| Formula | Symmetry | Functional | Result | experiment |
|---|---|---|---|---|
| delafossite CuGaO2 | R-3m | r²SCAN+D3 | average volume per atom 10.8 Å^3/atom | volume = 11.32 Å³/atom (diffraction) |
| zircon TbVO4 | - | revPBE | E_f -2.91 eV atom⁻¹ | - |
| alpha-GeTe | R3m | r²SCAN+rVV10 | average volume per atom 27.2 Å^3/atom | GeTe (Fm-3m): volume = 26.81 Å³/atom (diffraction) |
| Y2Mo4O15 | P21/c | PBE0 | E_f -2.46 eV atom⁻¹ | - |
| orthorhombic CaZrO3 | Pnma | BEEF-vdW | bulk modulus B0 146 GPa | bulk modulus = 154 GPa |
| LiZnN | F-43m | r²SCAN0 | calculated direct band gap 2.93 eV | band gap = 1.91 eV (at an unstated temperature) |
| C15 ZrFe2 | Fd-3m | LAK | spin magnetic moment of Zr 0.87 μ_B; spin magnetic moment of Fe 2.90 μ_B | ordered moment = 0.32 μB (for Zr, opposite to the moments of iron, at 4.2 K, by polarised neutron diffraction, on a single crystal), ordered moment = 1.56 μB (MgCu2 type, for Fe) |
| ZnTa2O6 | P42/mnm | r²SCANh | calculated direct band gap 4.31 eV | ZnTa2O6 (Pbcn): band gap = 4.36 eV |
| AgAuTe4 | P2/c | HSE06 | bulk modulus B0 29 GPa | bulk modulus = 41.1 GPa (low-pressure monoclinic P2/c, single crystal, 300 K, high-pressure XRD) |
| KIO4 | I41/a | r²SCAN | low-frequency dielectric constant 5.7 | static permittivity = 5.09 (scheelite structure, polycrystal, 298 K) |
| Ti2InC | P63/mmc | RPBE | G_iso 92.7 GPa; aggregate Young's modulus 221 GPa; polycrystalline Poisson's ratio ν 0.190; C11 269 GPa; C12 61.0 GPa; C13 46.6 GPa | - |
| stibnite Sb2S3 | Pnma | B3LYP | calculated direct band gap 2.51 eV | smallest direct gap = 1.72 eV (single crystal, optical absorption) |